Calculated properties

Formula & Symmetry & Case & lab value & Theory & Remark & Result \\
\hline
Cu2Te2S & C2/m & +3% biaxial strain in the (001) plane & - & DFT-PBEsol & without LO-TO splitting & highest phonon wavenumber at q = 0 (without LO–TO splitting) 279 1/cm \\
Li2SrSiTe4 & I-42m, tetragonal & - & - & MACE-MPA-0 (machine-learned potential) & - & V/N 30.1 A^3/atom \\
Mg2SSe & I-42d & - & - & PET-OMAD-S+D3(BJ) (machine-learned potential) & - & V/N 23.5 A^3/atom \\
InTi3 & I4/mmm, tetragonal & uniaxially strained by +1% along [001] & - & DFT (LDA) & - & V/N 16.9 A^3/atom \\
LiZnPO4 & I-4 & - & - & DD-r2SCANH & - & calculated minimum direct band gap 9.611 eV \\
AlPtNiTi & F-43m, cubic & - & - & PET-OMat-S (machine-learned potential) & - & C11 142.6 GPa; C12 207.1 GPa; C13 173.7 GPa; C33 177.4 GPa; C44 52.26 GPa \\
K2NiF4-type C2S & - & - & - & vdW-DF3-opt1 & - & frequency of the lowest Γ-point optical mode (negative values denote imaginary frequencies) 197.6 1/cm \\
2-manganese tetraphosphide & - & -2% equibiaxial strain in (010) & unstrained MnP4 (P-1): volume 14.61 Å³/atom (diffraction) & hybrid DFT (HSE06) & - & V/N 13.8 A^3/atom \\